HSE gives germania (C2/m) a V/N of 9.7 Å^3/atom. In the lab, GeO2 (P42/mnm) shows a volume of 9.26 Å³/atom (diffraction).
r²SCAN predicts that CoRh₄Al₅ (P4/m) has a V/N of 12.8 Å^3/atom.
r2SCAN+SOC predicts that PtAl₇ (Fmmm) has a V/N of 15.3 Å^3/atom.
GGA-PBEsol gives Mn₄FeGa (C2/m) (remark: doubtful) a V/N of 11.2 Å^3/atom.
vdW-DF3-opt2 gives Sr₂AuSb (Fm3̄m) a V/N of 29.7 Å^3/atom.
HSE predicts that Na2CdSiSeTe3 (Cm) has a V/N of 31.4 Å^3/atom.
GGA-PBEsol predicts that Sc₃AgGa₂ (P4/mmm) has a V/N of 18.6 Å^3/atom.
r2SCAN+SOC predicts that Y3Zn (P4/mmm) has a V/N of 28.2 Å^3/atom.
vdW-DF-cx predicts that Rh5Al3 (Cmmm) has a V/N of 13.6 Å^3/atom.
r²SCAN predicts that AgCd₂AlS₄ (I4̄2m) has a V/N of 23.3 Å^3/atom.
MACE-MPA-0 (machine-learned potential) gives CoAlSi (P21/m) (at 9 GPa) a V/N of 13.0 Å^3/atom.
BEEF-vdW gives W₃TaRh₂ (Fmm2) a V/N of 16.4 Å^3/atom.
r2SCAN+D4 predicts that KO₈ (I4mm) has a V/N of 14.9 Å^3/atom.
r²SCAN predicts that Ti₆IrPd (I4/mmm) has a V/N of 16.0 Å^3/atom.
r²SCAN predicts that aluminium phosphide (P4₂/mnm) (+1.5% biaxial strain in the (100) plane) has a V/N of 21.7 Å^3/atom.
r2SCAN50 gives MgZn₂P₂ (P3̄m1) a V/N of 17.2 Å^3/atom.
PET-MAD-S 1.6 (machine-learned potential) predicts that Cs₄SeTe (P4/mmm) has a V/N of 54.7 Å^3/atom.
vdW-DF3-opt2 predicts that ScHfAu₂ (Fm3̄m) has a V/N of 19.1 Å^3/atom.
r2SCAN+D3(BJ)-ATM predicts that Fr₂LaInI₆ (Fm3̄m) has a V/N of 53.0 Å^3/atom.
DFT-LDA predicts that Sc₂Ni₂Ge (Immm) (+3% biaxial strain in the (010) plane) has a V/N of 15.2 Å^3/atom.
r2SCAN+rVV10 gives Ir₂Ni (P3̄m1) (+2% uniaxial strain along [11-20]) a V/N of 13.2 Å^3/atom.
r2SCAN+rVV10 predicts that MgHf₂Au₃ (P4/mmm) has a V/N of 18.4 Å^3/atom.
MACE-MPA-0 (machine-learned potential) predicts that V6PtCd (Pm-3) has a V/N of 14.6 Å^3/atom.
PET-MAD-S 1.6 (machine-learned potential) predicts that SnGe7Si4 (P1) has a V/N of 22.8 Å^3/atom.